r²SCAN run on CsAlSi in P4/nmm finished: E_f = -0.12 eV per atom
r²SCAN run on Ag2SrTa2O7 (silver strontium tantalum oxide) in No. 12 finished: E_f = -2.48 eV per atom
GGA-PBE run on LiCs2SbS4 in No. 5 finished: net magnetic moment μ = 0.00 μB per atom
r²SCAN run on tetragonal OsNiSr2O6 finished: atomic volume = 12.1 Å³/atom
r²SCAN run on intermetallic GdAu6Cd in No. 225 finished: bulk modulus = 116 GPa
derived from G0W0@HSE06 run on Ba5Bi2O9(O2) in Amm2 finished: Eg(G0W0) − Eg(HSE06) = 1.13 eV
DD-r2SCANH with spin-orbit coupling run on inverse spinel dizinc stannate in No. 74 finished: calculated band gap = 3.87 eV
r2SCAN+rVV10 run on K4SrU3O12 in Im-3m finished: shear modulus μ = 49 GPa, E = 129 GPa
GGA-PBE run on Se (elemental selenium) in No. 148 finished: net magnetic moment μ = 0.00 μB per atom
GGA-PBE run on D024 Pt3Ti in No. 194 finished: atomic volume = 15.4 Å³/atom [experiment: Pt3Ti (P-3m1): volume 14.61 Å³/atom (diffraction)]
r²SCAN run on A-type holmium sesquioxide finished: mass per unit volume = 9.48 g/cm3, energy above the lowest-energy combination of other phases = 54 meV atom⁻¹ [experiment: Ho2O3 (cubic, Ia-3): density 8.36 g/cm³]
r2SCAN+rVV10 run on Rb5S2Cl in No. 14 finished: atomic volume = 35.4 Å³/atom
r2SCAN+rVV10 run on MgLiC2N in No. 186 finished: mass per unit volume = 2.23 g/cm3, energy above the lowest-energy combination of other phases = 205 meV atom⁻¹, cohesion energy = 5.01 eV per atom
r²SCAN run on ordered Cs0.5Na0.5ReO4 in No. 164 finished: atomic volume = 21.2 Å³/atom
r2SCAN+U run on NaNiInF6 (sodium nickel indium fluoride) in No. 163 (remark: the magnetic order is undecided) finished: largest atomic magnetic moment = 1.75 μB, magnetisation μ0M = 0.19 T, energy gain of the FM state over the most stable alternative spin configuration = 0.0 meV per magnetic atom
r²SCAN run on ThV2O7 in I4/mmm finished: net magnetic moment μ = 0.00 μB per atom
r2SCAN+U run on K2NiPdF6 (potassium nickel palladium fluoride) in No. 127 finished: net magnetic moment μ = 0.00 μB per atom
r²SCAN run on GdNiC2 (gadolinium nickel carbide) in No. 9 finished: net magnetic moment μ = 0.00 μB per atom
r²SCAN run on UAlSi in P-6m2 finished: net magnetic moment μ = 0.00 μB per atom
GGA-PBE run on ordered Ga0.5Al1.5O3 in No. 7 finished: E_f = -2.67 eV per atom
r2SCAN+rVV10 run on NHCl4 in No. 2 finished: mass per unit volume = 2.02 g/cm3, energy above the lowest-energy combination of other phases = 316 meV atom⁻¹, cohesion energy = 2.07 eV per atom
r2SCAN+rVV10 run on ScSn2TaO6 (scandium tin tantalum oxide) in No. 160 finished: net magnetic moment μ = 0.00 μB per atom
r²SCAN run on U2Ni3Si6 (uranium nickel silicide) in No. 65 finished: net magnetic moment μ = 0.00 μB per atom
r2SCAN+rVV10 run on intermetallic GdZn2 in No. 74 finished: mass per unit volume = 8.07 g/cm3, energy above the lowest-energy combination of other phases = -39 meV atom⁻¹, cohesion energy = 2.96 eV per atom, N(EF) = 0.70 per eV per atom
r²SCAN run on LuHf2TaO8 (lutetium hafnium tantalum oxide) in No. 36 finished: E_f = -3.62 eV per atom
r²SCAN run on ReSi2N4 in No. 160 finished: atomic volume = 10.6 Å³/atom
r²SCAN run on Li3SbO4 (lithium orthoantimonate) in No. 15 finished: E_f = -2.00 eV per atom
r²SCAN run on SrTcO3 in Pm-3m finished: atomic volume = 12.4 Å³/atom
r²SCAN run on Tl2AuCrF6 (thallium gold chromium fluoride) in No. 225 finished: magnetisation μ_0M computed with the r²SCAN functional = 0.00 T
GGA-PBE run on NaTlO2 in R-3m finished: E_f = -1.04 eV per atom
PBEsol+DMFT at 600 K with a fixed double counting, paramagnetic run on ZrCr4As2 in P42/mnm, double counting: fixed, kelvin: 600 finished: calculated paramagnetic-phase band gap from dynamical mean-field theory = 0.0 eV, DMFT quasiparticle mass enhancement m*/mb = 3.1, DMFT electronic specific heat coefficient per formula unit = 79.8 mJ/(mol K²), maximum persistent local magnetic moment along one axis in the paramagnetic state (DMFT) = 1.6 μB, largest DMFT instantaneous local moment m_inst along the spin quantisation axis = 2.63 μB
HSEsol run on chalcopyrite-type zinc germanium diphosphide finished: calculated Eg (direct) = 1.91 eV, mass per unit volume = 4.24 g/cm3, energy above the lowest-energy combination of other phases = -37 meV atom⁻¹ [experiment: smallest direct gap 2.39 eV (300 K, reflectance spectra), density 4.17 g/cm³ (chalcopyrite)]